Task: estimate the DFT-LDA result for MoSSe (P6_3mc) (remark: without LO-TO splitting).
Answer: top zone-centre optical mode 443 cm⁻¹
Experiment gives MoSSe (Janus 2H-type monolayer, P3m1) a highest zone-centre phonon of 444 cm⁻¹ (monolayer, 10 K, Raman).

Q: What does PET-OMAD-S (machine-learned potential) give for GeSi2N4 (Cc)?
A: The V/N is 10.2 Å3/atom.

Q: What does DFT (PBE) give for TaCrMoC3 (P3m1) (+2% biaxial strain in the (0001) plane)?
A: The V/N is 10.4 Å3/atom.

Q: What does DFT (PBEsol) give for CdGeAs4N2 (P-6m2)?
A: The V/N is 16.5 Å3/atom.

Task: estimate the MACE-MPA-0 (machine-learned potential) result for La3Ni2B2N3 (I4/mmm) (+2.4% biaxial strain in (001), no Poisson relaxation).
Answer: energy relative to the unstrained structure 13.79 meV atom⁻¹ and ⟨σ∥⟩ (tension positive) 6.080 GPa

Task: estimate the DFT (PBE) result for MgO (magnesium oxide).
Answer: ΔHf -2.68 eV per atom
As measured, it has a formation enthalpy of -601.7 kJ/mol (298.15 K, coarse-grained).

Q: What does DFT (PBE) give for CsTlIBr (P4/mmm)?
A: The ΔHf is -1.27 eV per atom.

Q: What does DFT (PBEsol) give for Li2LuInO4 (lithium lutetium indium oxide) (I-4m2)?
A: The CBM effective mass is 0.37 m0.